Task: estimate the PET-OMat-S (machine-learned potential) result for tetragonal Cd₇Ge (cadmium germanide) (P4/mmm, tetragonal).
Answer: average volume per atom 22.6 Å³/atom

Q: What does SevenNet-l3i5 (machine-learned potential) give for cubic MgCdIn₄O₈ (magnesium cadmium indium oxide) (F4̄3m, cubic)?
A: The average volume per atom is 13.9 Å³/atom.

Experimentally, unstrained ZnS (F-43m) has a volume of 19.84 Å³/atom (diffraction).
Task: estimate the Stillinger-Weber (force field) result for zinc blende ZnS (F4̄3m, cubic) (uniaxial strain ε = +1.6% along [111]).
Answer: average volume per atom 19.8 Å³/atom

Task: estimate the DFT (PBE) result for PbSnSeTe (R3m).
Answer: average volume per atom 32.0 Å³/atom

Task: estimate the DFT (LDA) result for hexagonal CdIn₂HfO₆ (cadmium indium hafnium oxide) (P6̄m2, hexagonal).
Answer: average volume per atom 13.3 Å³/atom

Task: estimate the DFT (PBEsol) result for hexagonal ordered W₀.₅Mo₀.₅Ru₃ (P6̄m2, hexagonal) (ε_biax = +1% in the (0001) plane).
Answer: average volume per atom 14.0 Å³/atom

Experimentally, BaS2 (C2/c) has a volume of 29.04 Å³/atom (diffraction).
Q: What does WC give for monoclinic BaS₂ (barium sulfide) (C2/c, monoclinic)?
A: The average volume per atom is 28.6 Å³/atom.

Task: estimate the DFT (PBEsol) result for rhombohedral ZrSiC₂ (R3m, rhombohedral).
Answer: average volume per atom 13.2 Å³/atom

Task: estimate the PBE+D3(BJ) result for trigonal GaAl₂ intermetallic (P3̄m1, trigonal).
Answer: average volume per atom 16.4 Å³/atom

Task: estimate the DFT (PBE) result for rhombohedral ordered PbS₀.₅Te₀.₅ (R3̄m, rhombohedral).
Answer: average volume per atom 31.3 Å³/atom

Task: estimate the SevenNet-0 (machine-learned potential) result for L21 MnRh₂Ge.
Answer: average volume per atom 14.1 Å³/atom

Task: estimate the DFT (PBEsol) result for monoclinic ordered VGe₀.₅Si₁.₅ (C2, monoclinic).
Answer: average volume per atom 13.0 Å³/atom